DFT results

optB88-vdW run on rhombohedral Li3Ga2 in R-3m finished: calculated bandgap = 0.0 eV
DFT (PBEsol) run on 2H-AlCuO2 in P63/mmc finished: calculated bandgap = 2.0 eV
DFT (PBEsol) run on trigonal magnesium bismuthide in P-3m1, at the lattice parameters of Mg3Sb2 finished: calculated bandgap = 0.0 eV; vs measured: Mg3Bi2 (amorphous): optical gap = 0.42 eV (film, annealed at 200 K, 40.4 at.% Bi, optical absorption)
PBEsol+D3(BJ) run on monoclinic NaLiAg2In4S8 in C2, (001) in-plane biaxial strain of +4.5%, no out-of-plane cell relaxation finished: calculated bandgap = 0.9 eV
DFT (PBE) run on tetragonal BaPbSn2O6 in P4/mmm, +0.5% strain applied along the [100] axis finished: calculated bandgap = 0.8 eV
hybrid DFT (HSE06) run on tetragonal Sr2ZrTiO6 in I4/m finished: calculated bandgap = 4.1 eV
LDA+U run on tetragonal MgCdO2 in P4/mmm finished: calculated bandgap = 0.0 eV
DFT (PBEsol) run on rhombohedral Fe3CoNi in R3m finished: calculated bandgap = 0.0 eV
DFT (LDA) run on trigonal Ga2AlN3 in P3m1, P = 12 GPa finished: calculated bandgap = 2.7 eV; vs measured: Ga2AlN3 (alloy, P63mc): band gap = 4.09 eV (film, photoluminescence peak)
GW (G0W0@PBE) run on zinc-blende lithium bromide finished: calculated bandgap = 7.5 eV; vs measured: LiBr (Fm-3m): band gap = 7.9 eV
DFT (LDA) run on AlBN2 in Amm2 finished: calculated bandgap = 2.4 eV
mBJ run on trigonal Mg3Zn5O8 in P3m1, P3m1 ordered phase, 25% dissimilar pairs finished: calculated bandgap = 3.1 eV
PBE0@PBE run on bismuth telluride, 2D sheet finished: calculated bandgap = 2.0 eV
GW (G0W0@PBE) run on GaS in P-6m2 finished: calculated bandgap = 2.3 eV; vs measured: GaS (beta polytype, hexagonal, P63/mmc): band gap = 2.59 eV (77 K)
DFT (PBEsol) run on lanthanum zirconate pyrochlore, -1% strain applied along the [111] axis finished: calculated bandgap = 3.8 eV
DFT (PBE) run on Mo3ReS4Se4 in Pm finished: calculated bandgap = 0.0 eV
hybrid DFT (HSE06) run on CuF2, sheet finished: calculated bandgap = 4.9 eV
rSCAN run on cubic perovskite strontium cobaltite in Pm-3m, -1% (001) biaxial strain finished: calculated bandgap = 0.0 eV
hybrid DFT (HSE06) run on tetragonal Sr3HfTi2O9 in P4/mmm, -0.8% (110) biaxial strain finished: calculated bandgap = 3.3 eV
hybrid DFT (HSE06) run on HfZr2TiO8 in C222, +1.5% shear strain between [010] and [100] finished: calculated bandgap = 4.6 eV
HSE06@PBE run on cubic cesium chloride in Pm-3m finished: calculated bandgap = 6.5 eV; vs measured: band gap = 8.3 eV (CsCl type, mostly low-temperature values)
DFT (LDA) run on orthorhombic iodine in Fmmm, P = 2 GPa finished: calculated bandgap = 0.0 eV; vs measured: I2 (orthorhombic) at ambient pressure: band gap = 1.3 eV (approximate value)
HSE06@PBE run on hexagonal K5AgTe3 in P-62m finished: calculated bandgap = 1.9 eV
DFT (PBEsol) run on siderite (FeCO3) in R-3c (remark: not the ground state) finished: calculated bandgap = 0.0 eV
GW (G0W0@PBEsol) run on cubic perovskite calcium stannate in Pm-3m, P = 2.5 GPa finished: calculated bandgap = 3.7 eV; vs measured: CaSnO3 (orthorhombic perovskite) at ambient pressure: band gap = 4.4 eV
DFT (PBEsol) run on SiSn in P63mc (remark: doubtful: the gap is so narrow that the bands may be crossed or inverted) finished: calculated bandgap = 0.1 eV
PBE0@PBE run on Ga2InSb2As in P3m1, at 6 GPa finished: calculated bandgap = 1.6 eV
revPBE run on ZrGe2SiO8 in Cmmm finished: calculated bandgap = 1.5 eV
HSE06@PBE run on hexagonal Ge2Sb2Te5 in P-3m1, +1% uniaxial strain along [11-20] finished: calculated bandgap = 0.4 eV; vs measured: unstrained Ge2Sb2Te5 (hexagonal, P-3m1): optical gap = 0.5 eV
DFT (PBE) run on monoclinic Mg2Ga2O5 in P2_1/m finished: calculated bandgap = 2.5 eV
SCAN run on hexagonal InAlN2 in P-6m2, P = 8 GPa finished: calculated bandgap = 1.2 eV; vs measured: Al0.5In0.5N (alloy, wurtzite, P63mc): optical gap = 2.56 eV (film, sputtered on sapphire, degenerate n-type 10^20-10^21 cm-3, Burstein-Moss shifted)
DFT (PBEsol) run on ZrMoN2 in P-6m2 finished: calculated bandgap = 0.0 eV